{"compound": "CuAg9", "space_group": "C2/m", "system": "at p = 8 GPa", "method": "EAM (force field)", "volume [A^3/atom]": 15.6}
{"compound": "NbIrNiAl", "space_group": "P42/mmc", "method": "DFT (PBEsol)", "volume [A^3/atom]": 14.1}
{"compound": "Fe5Ti", "space_group": "F-43m", "method": "r2SCAN meta-GGA", "remark": "doubtful", "volume [A^3/atom]": 12.8}
{"compound": "BaMgMnO4", "space_group": "I4mm", "method": "DFT (PBEsol)", "remark": "doubtful: it relaxed to a cell whose proportions differ from the given one's by over 8%", "volume [A^3/atom]": 13.1}
{"compound": "Mg5ZnS4Te2", "space_group": "P3m1", "method": "MS0", "volume [A^3/atom]": 25.5}
{"compound": "Cd5Hg3S8", "space_group": "P3m1", "system": "P3m1 order with 38% unlike pairs", "method": "PET-OMat-S (machine-learned potential)", "volume [A^3/atom]": 26.5}
{"compound": "ZnNiCoO4", "space_group": "Imma", "system": "at p = 5 GPa", "method": "PET-OMat-S (machine-learned potential)", "volume [A^3/atom]": 9.8}
{"compound": "CuMnO2", "space_group": "R-3m", "method": "SevenNet-0 (machine-learned potential)", "volume [A^3/atom]": 12.1, "measured": "CuMnO2 (C2/m): volume 11.38 Å³/atom (diffraction)"}
{"compound": "GaNiPtPd", "space_group": "P4/nmm", "method": "MACE-MPA-0 (machine-learned potential)", "volume [A^3/atom]": 13.9}
{"compound": "BaLuO6I", "space_group": "P312", "method": "DFT (PBEsol)", "volume [A^3/atom]": 16.3}
{"compound": "Mg2HgZn2Te5", "space_group": "I-4m2", "method": "PET-MAD-S 1.6 (machine-learned potential)", "volume [A^3/atom]": 31.9}
{"compound": "Zr2S", "space_group": "P63/mmc", "method": "r2SCAN+SOC", "volume [A^3/atom]": 20.4}
{"compound": "C14H18Ag2Cl4N2", "space_group": "C2/m", "system": "(001) biaxial strain, ε = -1.5%", "method": "r2SCAN+D3(BJ)", "volume [A^3/atom]": 10.8}
{"compound": "carbon tetrachloride", "space_group": "C2/c", "system": "at p = 8 GPa", "method": "vdW-DF3-opt1", "volume [A^3/atom]": 17.3}
{"compound": "AgMn2Hf3", "space_group": "P4/mmm", "method": "HSE06 hybrid DFT", "volume [A^3/atom]": 17.2}
{"compound": "FeNi2", "space_group": "P-3m1", "method": "MACE-MPA-0 (machine-learned potential)", "volume [A^3/atom]": 11.3}
{"compound": "Sr3NbN3", "space_group": "Cmcm", "method": "vdW-DF-cx", "volume [A^3/atom]": 19.8}
{"compound": "B2CO", "space_group": "I-42d", "method": "DFT (PBEsol)", "volume [A^3/atom]": 6.4}
{"compound": "PtCo5WTi", "space_group": "Pmm2", "method": "r2SCAN meta-GGA", "volume [A^3/atom]": 11.9}
{"compound": "Cd4MgS3Se2", "space_group": "R3m", "method": "HSE12", "volume [A^3/atom]": 26.1}
{"compound": "Cu2BaP2", "space_group": "I4/mmm", "method": "PET-OMat-S (machine-learned potential)", "volume [A^3/atom]": 19.4}
{"compound": "wurtzstannite CZTS", "system": "at p = 8 GPa", "method": "r2SCAN meta-GGA", "volume [A^3/atom]": 18.2, "measured": "Cu2ZnSnS4 (I-4) at ambient pressure: volume 20.02 Å³/atom (293 K, diffraction)"}
{"compound": "HgPb3Te4", "space_group": "P4/mmm", "method": "r2SCAN meta-GGA", "volume [A^3/atom]": 33.4}
{"compound": "AlRu5Nb2", "space_group": "Pmmm", "method": "r2SCAN meta-GGA", "volume [A^3/atom]": 14.7}
{"compound": "Os2PuGe2", "space_group": "I4/mmm", "method": "PET-OMat-S (machine-learned potential)", "volume [A^3/atom]": 18.2}
{"compound": "zircon-type lanthanum vanadate", "system": "(001) biaxial strain, ε = +1.5%", "method": "r2SCAN meta-GGA", "volume [A^3/atom]": 15.5, "measured": "unstrained LaVO4 (P21/c): volume 13.90 Å³/atom (293 K, diffraction)"}
{"compound": "Fe2HfYCGe2", "space_group": "Cm", "system": "at p = 7.5 GPa", "method": "DFT (PBEsol)", "volume [A^3/atom]": 13.9}
{"compound": "SiI3At", "space_group": "Pmn21", "method": "PET-MAD-S 1.6+D3(BJ) (machine-learned potential)", "volume [A^3/atom]": 43.3}
{"compound": "Pt3PdSi4", "space_group": "Pm", "method": "PET-OMat-S (machine-learned potential)", "volume [A^3/atom]": 15.3}
{"compound": "InBi2S4Cl", "space_group": "C2/m", "method": "vdW-DF3-opt1", "volume [A^3/atom]": 22.9}
{"compound": "monoclinic silver antimony sulfide", "space_group": "C2/c", "system": "C2 starting geometry", "method": "PET-OMat-S (machine-learned potential)", "volume [A^3/atom]": 24.6, "measured": "volume 23.17 Å³/atom (diffraction)"}
{"compound": "kesterite Cu2ZnSiS4", "space_group": "I-4", "method": "r2SCAN meta-GGA", "volume [A^3/atom]": 17.9, "measured": "Cu2ZnSiS4 (Pmn21): volume 18.26 Å³/atom (296 K, diffraction)"}